Computed values

| Crystal | Symmetry | Case | Functional | Remark | Result | experiment |
|---|---|---|---|---|---|---|
| Ni3Pb2Se2 shandite | - | under biaxial strain of +1.5% in the (10-10) plane | MACE-MPA-0 (machine-learned potential) | - | volume 19.7 Å³/atom | unstrained Ni3Pb2Se2 (R-3m): volume 18.59 Å³/atom (diffraction) |
| Ca2SrP2O8 | R-3m, rhombohedral | +3.6% uniaxial deformation along [0001] | r²SCAN | - | calculated smallest direct gap 6.015 eV | - |
| PtCu3As2 | P-4m2, tetragonal | - | LDA | - | lattice constant a 3.815 Å; lattice constant c 5.843 Å; density 10.46 g/cm³; mean distance to the nearest neighbour 2.434 Å; shortest distance from Cu to its first shell of neighbours 2.362 Å; longest distance from Cu to its first shell of neighbours 2.697 Å | - |
| GeBiGaTe4 | - | 2D sheet, keeping the GeBiSbTe4 lattice | GGA-PBEsol | - | density of states within about 0.2 eV of the Fermi level 0.308 states/eV per atom | - |
| ScAlO3 | R32 | +1% biaxial strain in the (0001) plane | PET-OMAD-S+D3(BJ) (machine-learned potential) | - | energy relative to the unstrained cell 2.494 meV/atom; mean in-plane stress, positive in tension 4.229 GPa | - |
| WMoO4 | Cmmm | - | MACE-MPA-0 (machine-learned potential) | doubtful: it relaxed to a cell whose proportions differ from the given one's by over 8% | lowest optical phonon at the zone centre (negative if imaginary) 126.1 cm⁻¹ | - |
| cubic SrZrO3 | - | - | SevenNet-0 (machine-learned potential) | - | volume 14.8 Å³/atom | SrZrO3 (Pnma): volume 13.79 Å³/atom (diffraction) |
| Ag2VF5 | C2/c | - | PBE+U | - | energy of formation -2.24 eV/atom | - |